ThSi2 (I41/amd): calculated and measured properties

Band gap
- expt.: 0 eV (ThSi2 type (tI12), a metal, no gap)
- calculated, LDA (VWN): 0.00 eV
- calculated, r2SCAN meta-GGA: 0.00 eV
- calculated, r²SCAN+SOC: 0.00 eV
- calculated, r²SCAN+rVV10: 0.00 eV
- calculated, GGA-PBE: 0.00 eV
- calculated, DFT-LDA: 0.00 eV
- calculated, GGA-PBEsol: 0.00 eV

Lattice constant a
- expt.: 4.14 Å (Si2Th type, tetragonal)
- expt.: 4.134 Å (ThSi2 type (tI12))
- expt.: 4.13 Å (ThSi2 type)
- expt.: 4.135 Å (α, ThSi2 type)
- calculated, r2SCAN meta-GGA: 4.141 Å

Volume
- expt.: 20.35 Å³/atom (diffraction)
- calculated, r²SCAN+SOC: 20.49 Å³/atom
- calculated, GGA-PBE: 20.56 Å³/atom
- calculated, r2SCAN meta-GGA: 20.53 Å³/atom
- calculated, r²SCAN+rVV10: 20.37 Å³/atom
- calculated, PET-OMat-S (machine-learned potential): 20.55 Å³/atom
- calculated, MACE-MPA-0 (machine-learned potential): 20.3 Å³/atom
- calculated, DFT-LDA: 19.79 Å³/atom
- calculated, GGA-PBEsol: 19.98 Å³/atom